{"formula": "Ti4Co8Sn3Si", "sg": "R-3m", "xc": "SevenNet-l3i5 (machine-learned potential)", "remark": "without LO-TO splitting", "highest phonon wavenumber at q = 0 (without LO–TO splitting) [1/cm]": 350}
{"formula": "KDyTe2", "sg": "R-3m", "xc": "PBEsol", "remark": "without LO-TO splitting", "highest phonon wavenumber at q = 0 (without LO–TO splitting) [1/cm]": 137}
{"formula": "gray As", "sg": "R-3m", "case": "-2.4% biaxial strain in the (0001) plane", "xc": "PET-OMat-S+D3(BJ) (machine-learned potential)", "remark": "doubtful: it relaxed to a cell whose proportions differ from the given one's by over 8%; without LO-TO splitting", "highest phonon wavenumber at q = 0 (without LO–TO splitting) [1/cm]": 258, "measured": "As (R-3m): highest zone-centre phonon 256 cm⁻¹ (at room temperature, by Raman spectroscopy, on a single crystal)"}
{"formula": "hafnium titanate", "sg": "P-42_1m", "case": "+1% isotropic strain within the (001) plane", "xc": "PBEsol", "remark": "without LO-TO splitting", "highest phonon wavenumber at q = 0 (without LO–TO splitting) [1/cm]": 782}
{"formula": "Zr8V", "sg": "I4/mmm", "xc": "PBEsol", "remark": "not the ground state; doubtful; without LO-TO splitting", "highest phonon wavenumber at q = 0 (without LO–TO splitting) [1/cm]": 182}
{"formula": "NbPd5Si", "sg": "P4/mmm", "xc": "PBEsol", "remark": "without LO-TO splitting", "highest phonon wavenumber at q = 0 (without LO–TO splitting) [1/cm]": 361}
{"formula": "Na2LiWO3Br3", "sg": "R3", "xc": "PET-OMAD-S (machine-learned potential)", "remark": "without LO-TO splitting", "highest phonon wavenumber at q = 0 (without LO–TO splitting) [1/cm]": 885}
{"formula": "Cu5CoPd3Pt", "sg": "Pmm2", "xc": "EAM (force field)", "remark": "without LO-TO splitting", "highest phonon wavenumber at q = 0 (without LO–TO splitting) [1/cm]": 257}
{"formula": "TaRhCoHg", "sg": "I-4m2", "xc": "SevenNet-0 (machine-learned potential)", "remark": "doubtful: it relaxed to a cell whose proportions differ from the given one's by over 8%; without LO-TO splitting", "highest phonon wavenumber at q = 0 (without LO–TO splitting) [1/cm]": 158}
{"formula": "SrCdS2O8", "sg": "R-3", "xc": "PBEsol", "remark": "without LO-TO splitting", "highest phonon wavenumber at q = 0 (without LO–TO splitting) [1/cm]": 1122}
{"formula": "Sn3SeTe2", "sg": "I4/mmm", "xc": "PBEsol", "remark": "without LO-TO splitting", "highest phonon wavenumber at q = 0 (without LO–TO splitting) [1/cm]": 105}
{"formula": "Mn2CSb", "sg": "P63/mmc", "xc": "PET-OMat-S (machine-learned potential)", "remark": "without LO-TO splitting", "highest phonon wavenumber at q = 0 (without LO–TO splitting) [1/cm]": 548}
{"formula": "Ti2Nb2WRu3", "sg": "P4mm", "xc": "HSE06", "remark": "without LO-TO splitting", "highest phonon wavenumber at q = 0 (without LO–TO splitting) [1/cm]": 367}
{"formula": "Rh2I5Br", "sg": "Cm", "xc": "rev-vdW-DF2", "remark": "without LO-TO splitting", "highest phonon wavenumber at q = 0 (without LO–TO splitting) [1/cm]": 215}
{"formula": "V7Ge", "sg": "Pm-3", "xc": "HSE06", "remark": "without LO-TO splitting", "highest phonon wavenumber at q = 0 (without LO–TO splitting) [1/cm]": 338}
{"formula": "KNaSrCaCl6", "sg": "R3", "xc": "MACE-MPA-0 (machine-learned potential)", "remark": "without LO-TO splitting", "highest phonon wavenumber at q = 0 (without LO–TO splitting) [1/cm]": 228}
{"formula": "URhGa5", "sg": "P4/mmm", "case": "+2.4% [100] uniaxial strain", "xc": "MACE-MPA-0 (machine-learned potential)", "remark": "without LO-TO splitting", "highest phonon wavenumber at q = 0 (without LO–TO splitting) [1/cm]": 245}
{"formula": "Pb2H3I", "sg": "P-3m1", "xc": "PET-OMat-S (machine-learned potential)", "remark": "without LO-TO splitting", "highest phonon wavenumber at q = 0 (without LO–TO splitting) [1/cm]": 727}
{"formula": "Sc5AsBi4", "sg": "Immm", "xc": "PET-OMat-S (machine-learned potential)", "remark": "without LO-TO splitting", "highest phonon wavenumber at q = 0 (without LO–TO splitting) [1/cm]": 214}
{"formula": "Al2Si2O7", "sg": "P2_1/m", "xc": "SevenNet-0 (machine-learned potential)", "remark": "without LO-TO splitting", "highest phonon wavenumber at q = 0 (without LO–TO splitting) [1/cm]": 1092}
{"formula": "Sc6YInAl4N12", "sg": "Cm", "xc": "PET-OMAD-S+D3(BJ) (machine-learned potential)", "remark": "without LO-TO splitting", "highest phonon wavenumber at q = 0 (without LO–TO splitting) [1/cm]": 764}
{"formula": "PuGa2", "sg": "P6/mmm", "xc": "MACE-MPA-0 (machine-learned potential)", "remark": "without LO-TO splitting", "highest phonon wavenumber at q = 0 (without LO–TO splitting) [1/cm]": 185}
{"formula": "RhAu3Cu4", "sg": "I4/mmm", "xc": "HSE06", "remark": "without LO-TO splitting", "highest phonon wavenumber at q = 0 (without LO–TO splitting) [1/cm]": 211}
{"formula": "CeAgAuGa2", "sg": "P4/nmm", "xc": "SevenNet-0 (machine-learned potential)", "remark": "without LO-TO splitting", "highest phonon wavenumber at q = 0 (without LO–TO splitting) [1/cm]": 217}